Simulation summary

PET-OMat-S (machine-learned potential) gives iron monosulfide (P6$_{3}$/mmc, #194) (at 2 GPa) a cell volume per atom of 12.0 Å^3/atom. In the lab, FeS (P-62c) at ambient pressure shows a volume of 15.11 Å³/atom (diffraction).
DFT (LDA) gives beta-indium(II) selenide (P6$_{3}$/mmc, #194) a cell volume per atom of 28.4 Å^3/atom.
DFT-PBEsol predicts that BaSrV$_{2}$O$_{6}$ (P$\bar{6}$m2, #187) has a cell volume per atom of 12.9 Å^3/atom.
CHGNet 0.3.0 (machine-learned potential) gives elemental barium (P6$_{3}$/mmc, #194) a cell volume per atom of 64.0 Å^3/atom. Experimentally, Ba (Im-3m) has a volume of 63.44 Å³/atom (300 K, diffraction).
rigid-ion Morse (force field) gives rutile tin(IV) oxide ((110) in-plane biaxial strain of -0.75%) a cell volume per atom of 11.8 Å^3/atom. In the lab, unstrained SnO2 (P42/mnm) shows a volume of 11.91 Å³/atom (diffraction).
DFT-r2SCAN predicts that TiVC2 (R-3m) has a cell volume per atom of 9.5 Å^3/atom.
DFT-PBE gives La$_{4}$TeS$_{3}$O$_{4}$ (Cm, #8) ((100) in-plane biaxial strain of -0.5%) a cell volume per atom of 20.6 Å^3/atom.
DFT-PBE predicts that Ba2LaTaO6 (Fm-3m) has a cell volume per atom of 16.7 Å^3/atom.